First-principles data

Formula  Space group  System  Method  Remark  Result  experiment
orthorhombic In2BrCl  Pmmm, #47  3 + 3 superlattice  r2SCAN meta-GGA  doubtful: it includes the strain energy of another functional's geometry  formation energy -0.84 eV per atom  -
orthorhombic TiGeO4  Cmmm, #65  1 + 1 superlattice  HSEsol  -  theoretical band gap 2.86 eV  -
cubic AlLaO3  Pm-3m, #221  -  GW (G₀W₀@PBE)  -  theoretical band gap 4.74 eV  AlLaO3 (R-3c): band gap 5.6 eV (single crystal, optical measurement)
orthorhombic Mg2PN3  Cmc2_1, #36  -  HSE06+BSE  -  binding energy of the lowest direct exciton 0.629 eV; refractive index at 589 nm with excitons 2.127  -
tetragonal MnFeNi4Ga2 intermetallic  P4/mmm, #123  -  vdW-DF-cx  -  magnetic moment 0.90 μB per atom  -
orthorhombic Ge2AsP  Aem2, #39  4 + 4 superlattice  GGA-PBEsol  -  formation energy 0.00 eV per atom  -
orthorhombic IrSn4 intermetallic  Ccce, #68  -  r2SCAN meta-GGA  -  density of states within about 0.4 eV of the Fermi level 0.344 states/eV per atom  -
Ag2BrI  -  sheet, two layers, turned 180°, I over Br  r2SCAN+D3(BJ)  doubtful  ionization energy 6.33 eV  -